Calculated properties

When a two-dimensional structure of rhombohedral MoS₂ (1 layer thick) is calculated with vdW-DF2, the formation energy is -0.9 eV/atom.
We ran PBE0@PBE on the wurtzite GaP (101̄0) surface (thickness t = 6.7 Å) and found that its calculated smallest direct gap is 3.050 eV. When GaP (P63mc) is measured, the band gap is 2.19 eV (nanostructure, film, 10 K, photoluminescence excitation).
We ran PBEsol on monoclinic In₃GaSc₂N₆ (Cm) and found that its hole mass (harmonic mean over directions) is 0.450 m_e.
When the orthorhombic NbMo (010) surface (Cmmm) (thickness t = 4.6 Å) is calculated with PBE, the work function is 4.4 eV.
We ran PBE on the (001) surface of AlCu (Pmmn) (20.7 Å film) and found that its density of states within about 0.2 eV of the Fermi level is 0.321 states/eV per atom.
When a Sb-for-Se substitution in trigonal MgZnSSe (P3m1) (substitution level 1/9) is calculated with PBEsol (remark: doubtful: the moment doesn't fit the electron count, so bands are partly filled on this k-mesh), the net spin moment of the cell is 0.770 μB and the largest spin moment on one atom is 0.153 μB.
We ran PBEsol on a (112̄0)-cut slab of HfZr (with a thickness of about 10 Å) (remark: doubtful) and found that its density of states within about 0.2 eV of the Fermi level is 0.910 states/eV per atom.
When the monoclinic GaPN₂O (010) surface (Cm) (thickness t = 13.2 Å) is calculated with PBE0@PBE, the calculated band gap is 5.2 eV.
When a neutral Ga-on-vanadium antisite in cubic Sr₂GaVO₆ (Fm3̄m) (40 atoms per supercell) is calculated with PBE, the mean outward shift of the defect site's first shell of neighbours is 0.085 Å and the largest shift of a host atom is 0.085 Å.
We ran PBEsol on a Ta-for-Hf substitution (site 2 of 3) in trigonal Hf₅TiN₆ (P3̄m1) (substitution level 1/20) and found that its density of states within about 0.4 eV of the Fermi level is 0.329 states/eV per atom.
We ran r2SCAN+D3(BJ) on monoclinic SnPtS₄ (C2/m) and found that its mean electron effective mass is 0.44 m_e.
When Sn2GeSiO8 (Imm2) is calculated with HSE06, the calculated band gap is 3.5 eV.